DFT results

formula  space group  system  measured  method  remark  result
GeSi7C2  #44  -  -  r2SCAN  -  unit cell dimension a 3.501 angstrom; cell length b 18.22 angstrom; lattice constant c 4.945 angstrom; density 3.087 g/cm3; mean distance to the closest neighbouring atom 2.081 angstrom; smallest first-neighbour distance of germanium 2.306 angstrom
scandium tantalum oxide Sc6TaO12  #148  -  -  MACE-MPA-0 (machine-learned potential)  -  formation energy from the elements -3.48 eV per atom
In5N2As3  #44  -  -  r2SCAN  -  formation energy from the elements -0.14 eV per atom
Co-Pt-Ni compound Co3PtNi2  #10  +0.75% uniaxial strain along [010]  -  r2SCAN  -  mean density of states in a window of roughly ±0.2 eV centred on E_F 0.749 states/eV per atom; electron spin polarization in an energy window around E_F -62.09 %; maximum spin magnetic moment on a single atom 2.064 Bohr magnetons; strain energy 0.789 meV per atom; uniaxial stress (+ tensile, − compressive) 2.651 GPa
chromium nitride Cr2N  #141  -  -  PBEsol  -  mean density of states in a window of roughly ±0.2 eV centred on E_F 0.966 states/eV per atom
Zr2TiS2Se4  #156  -1% biaxial strain in the (0001) plane  -  HSEsol  -  computed minimum direct band gap 0.724 eV
KCN5O2  Cc  -1.5% biaxial strain in the (001) plane  -  PBEsol  -  strain energy 0.750 meV per atom; average in-plane stress (tensile positive) -0.363 GPa
calcium ruthenium oxide CaRuO4  #141  -1% biaxial strain in the (001) plane  -  r2SCAN  -  direction-averaged hole mass m_h (harmonic mean) 3.181 m_0; maximum spin magnetic moment on a single atom 1.071 Bohr magnetons; strain energy 1.660 meV per atom; average in-plane stress (tensile positive) -1.519 GPa
molybdenum chromium antimonide MoCrSb4  #8  +1.2% biaxial strain in the (001) plane  -  HSE06  -  computed energy gap 0.00 eV
La3Ru2Ge3  C2/m  +1% biaxial strain in the (010) plane  -  r²SCAN+D3(BJ)  -  volume per atom 23.5 Å^3/atom
Cd-Pd-Al-Ga compound CdPd5AlGa  #107  -  -  PET-OMat-S (machine-learned potential)  -  lowest Γ-point phonon frequency excluding acoustic modes (imaginary reported as negative) 93.63 cm⁻¹
barium strontium calcium selenide BaSrCa2Se8  #89  -  -  SevenNet-l3i5 (machine-learned potential)  -  elastic stiffness constant C44 18.39 GPa; Voigt-Reuss-Hill Poisson ratio ν_VRH 0.292; longitudinal sound velocity v_l (polycrystalline) 3.623 km/s; speed of sound (shear waves, polycrystal) 1.964 km/s; θ_D^el 216.4 K
C4H8N10O8  #2  -  volume 9.79 Å³/atom (296 K, diffraction)  r²SCAN+D3(BJ)  -  volume per atom 9.5 Å^3/atom
Rb2ZrClBr5  #107  -  -  r2SCAN  -  optical absorption threshold at 10 per micron 3.452 eV; reflectance R at λ = 589 nm 11.29 %; refractive index at 589 nm 2.012; 589 nm extinction coefficient 0.000; refractive index at 193 nm 1.952; 193 nm extinction coefficient 0.768
beryllium zinc selenide BeZn3Se4  #121  -  -  DD-r²SCANH  -  computed minimum direct band gap 3.401 eV
TiIn2AlO6  R3  +2% biaxial strain in the (0001) plane, other dimensions held  -  r2SCAN  -  mean distance to the closest neighbouring atom 2.009 angstrom; smallest first-neighbour distance of indium 2.155 angstrom; longest In–X distance (X = first-shell neighbor) 2.324 angstrom
mercury sulfide HgS  #221  -  HgS (P3121): band gap 2.0 eV (red form)  mBEEF  -  computed energy gap 0.00 eV
Ga-Al-Bi compound GaAlBi2  #39  -  -  HSE06  doubtful: it includes the strain energy of another functional's geometry  energy relative to the I-42d ordering -0.543 meV per atom
magnesium zirconium tantalum nitride Mg2ZrTaN4  #74  Imma order with 62% unlike pairs  -  HSEsol+SOC  doubtful: it includes the strain energy of another functional's geometry  energy relative to the P2/m ordering 15.46 meV per atom
potassium barium molybdenum selenide KBaMo6Se6  #174  on the lattice of KBaMo6Te6  -  PBEsol  -  mean density of states in a window of roughly ±0.4 eV centred on E_F 0.453 states/eV per atom
Pb2RuTaO6  P4/mmm  +2% biaxial strain in the (110) plane  -  AM05  -  computed energy gap 0.00 eV
Rh-Pd compound RhPd3  #65  -  -  HSE06  -  computed energy gap 0.00 eV
nickel thallium sulfide NiTlS  #12  -  -  PET-OMat-S (machine-learned potential)  without LO-TO splitting  maximum zone-center phonon frequency (no LO-TO splitting) 378 cm⁻¹
AgLi2IrH6  P-3m1  -  -  vdW-DF2  -  computed minimum direct band gap 2.960 eV
cadmium zinc titanium selenide CdZnTiSe4  #82  -  -  PBEsol  -  formation energy from the elements -0.67 eV per atom
ScTiTa2O8  P2  on the lattice of LuScTa2O8  -  r2SCAN  -  mean distance to the closest neighbouring atom 1.980 angstrom; Ti-site bond length averaged over the 6 nearest neighbours 2.113 angstrom
Ta-Nb-Ga compound Ta4NbGa3  #139  -  -  LDA  -  mean density of states in a window of roughly ±0.2 eV centred on E_F 0.470 states/eV per atom
Ni-Au-Cu-Sn compound Ni2Au3CuSn6  #163  at 8 GPa  -  PBEsol  -  volume per atom 18.3 Å^3/atom
La-Y-Ni-Ga compound LaYNi4Ga2  #187  -  -  PET-OMat-S (machine-learned potential)  -  arithmetic mean of the Voigt and Reuss shear moduli 36.28 GPa; E_Hill 95.56 GPa; elastic stiffness constant C11 176.5 GPa; elastic stiffness constant C12 80.11 GPa; elastic stiffness constant C13 47.65 GPa; elastic stiffness constant C33 112.3 GPa
iron tin fluoride Fe7Sn7F34  #12  -  -  PBEsol  not the ground state  formation energy from the elements -2.16 eV per atom
Ni5InAs  P4/mmm  -  -  r2SCAN  -  volume per atom 12.8 Å^3/atom
Nb-Ru-Fe-In compound NbRuFeIn  #216  +1.5% biaxial strain in the (001) plane  -  MACE-MPA-0 (machine-learned potential)  -  strain energy 6.090 meV per atom; average in-plane stress (tensile positive) 4.085 GPa